Calculated properties

crystal, symmetry, case, functional, remark, result, lab value
hexagonal InGaO₃, -, shear strain of +1.5% between the [0001] and [11-20] directions, DFT (PBEsol), -, "softest optical mode frequency at q = 0 (negative if unstable) 82.69 1/cm; orientationally averaged electronic relative permittivity ε_r,∞ 4.607; long-wavelength index of refraction (isotropic average) 2.146", -
Ni2In-type Fe₂Ge, -, -, PET-OMat-S (machine-learned potential), -, softest optical mode frequency at q = 0 (negative if unstable) -114.0 1/cm, -
LaPdNiZn, R3m, -, HSE06 hybrid DFT, without LO-TO splitting, highest Γ-point phonon frequency 210 1/cm, -
2H-NbS2, P63/mmc, -, PBEsol+DMFT, -, maximum long-time d-shell magnetic moment in the paramagnetic phase 0.247 Bohr magnetons; largest unscreened (instantaneous) d-shell local moment 1.691 Bohr magnetons; quasiparticle mass enhancement 1.170, -
SrCuSeF, P4/nmm, +1% [110] uniaxial strain, HSE06 hybrid DFT, -, average volume per atom 18.5 Å³/atom, unstrained SrCuSeF (P4/nmm): volume = 18.25 Å³/atom (diffraction)
SrZnOTe, P6₃mc, -, MACE-MPA-0 (machine-learned potential), -, ΔH_f -1.71 eV atom⁻¹, -
LiAgCaPbBr₆, R3, -, r2SCAN meta-GGA, doubtful, harmonic average of the effective mass of holes over crystal directions 3.421 m_0, -
SrCuO₂, Cmcm, -, HISS, doubtful, theoretical band gap E_g 1.54 eV, "band gap = 1.42 eV (single crystal, 300 K, polarized absorption)"
Au3NbTe4, P-43m, "-3% biaxial strain in the (110) plane, other dimensions held", DFT (PBEsol), doubtful, "orientationally averaged electronic relative permittivity ε_r,∞ 12.80; long-wavelength index of refraction (isotropic average) 3.577", -
ordered Ga₀.₄Al₀.₆P, R3m, external pressure of 2 GPa, GFN1-xTB (tight binding), -, average volume per atom 21.2 Å³/atom, -
ordered LaZnAl₂Si₀.₅Ge₀.₅, Amm2, -, r2SCAN meta-GGA, -, average volume per atom 19.6 Å³/atom, -
LaNiO₃, Imma, -, HSE06 hybrid DFT, -, average volume per atom 11.0 Å³/atom, LaNiO3 (R-3c): volume = 11.30 Å³/atom (diffraction)